With vdW-DF2, we obtain for α-NiMoO4 [C2/m] a max. atomic spin moment ms of 1.531 μ_B. As measured, it has an ordered moment of 1.45 μB (for Ni, 1.5 K, neutron powder diffraction).
Calculations on the V_{Nb}× defect in HfTa₂Nb₂C₅ [R-3m, #166] (40-atom simulation cell) with r²SCAN yield an electronic density of states near the Fermi level (within about 0.4 eV) of 0.268 states/eV per atom.
With LDA, we obtain for a 2D sheet of TiCrCl₆ a magnetic moment of 0.50 μ_B/atom.
Calculations on Rb₂HgGeSe₄ [I-42m, #121] with GGA-PBEsol yield a Debye characteristic temperature from elastic data of 146.2 K.
With HSE, we obtain for a (001) film of Ge3Te4 (about 12 Å thick, with Se for the outermost Te) (remark: doubtful) an electronic density of states near the Fermi level (within about 0.2 eV) of 0.323 states/eV per atom.
Calculations on Nb₄VC₂N₃ [P3m1, #156] with AM05 yield an electronic density of states near the Fermi level (within about 0.4 eV) of 0.508 states/eV per atom.
Calculations on S substituting for Cl in CsMgTlCl6 [P312] (1 in 18) with MACE-MPA-0+D3(BJ) (machine-learned potential) yield a substitution energy E_sub of 2.24 eV.
With r2SCAN-L, we obtain for the Pt_{Pd} defect in Y₃IrPd₂Al₃ [P31m, #157] (on 1 of 6 sublattice sites) (remark: doubtful: it includes the strain energy of another functional's geometry) a substitution energy E_sub of -0.91 eV.
With r²SCAN, we obtain for RuPt5Pd4 [P4/mmm] a ΔHf of -0.03 eV atom⁻¹.
With GGA-PBEsol, we obtain for Nb₂PtAl₃ [R-3m, #166] a C33 of 360.9 GPa, a C44 of 113.7 GPa, a ν_VRH of 0.239, a longitudinal sound velocity vl (polycrystalline) of 6.330 km/s, an aggregate shear-wave velocity VS of 3.705 km/s and a Debye characteristic temperature from elastic data of 491.0 K.
With GGA-PBEsol, we obtain for the Br_{O} defect (next to 6 Ba) in Ba₃SiO₅ [I4/mcm, #140] (on 1 of 20 sublattice sites) (remark: doubtful: the moment doesn't fit the electron count, so bands are partly filled on this k-mesh) a total magnetic moment per cell of 0.716 μ_B and a max. atomic spin moment ms of 0.021 μ_B.
With GGA-PBEsol, we obtain for the Rb_{Ba} defect in BaMg₂AgGa [I4mm, #107] (on 1 of 5 sublattice sites) an electronic density of states near the Fermi level (within about 0.4 eV) of 0.628 states/eV per atom.